DFT results

NiTiO3 (R32), R32 order with 12% unlike pairs by rigid-ion Morse (force field) -> relative energy vs. the R32 ordering with 88% heteroatomic pairs 174.7 meV/atom
PbCd4Se2Te3 (I-4m2) by MS0 -> average volume per atom 34 A^3/atom
bromellite (BeO) by PBEsol -> average volume per atom 7 A^3/atom [experiment: volume = 6.90 Å³/atom (diffraction)]
RbNaRhF6 (P312) by SevenNet-0 (machine-learned potential) (remark: without LO-TO splitting) -> highest-frequency Γ mode without LO–TO splitting 541 1/cm
C2H9N4O4P (Cc) by HSE06+D3 -> min. N–1NN distance 1.012 Å, d_max from N to its first coordination shell 1.034 Å
Mg4HgPbSe4Te2 (Cm) by LDA -> computed minimum vertical band gap 1.267 eV
GePbC (P-3m1) by r2SCAN+rVV10 -> ΔHf 0.8 eV atom⁻¹
RbKNaCuF6 (F-43m) by r2SCAN -> ΔHf -2.6 eV atom⁻¹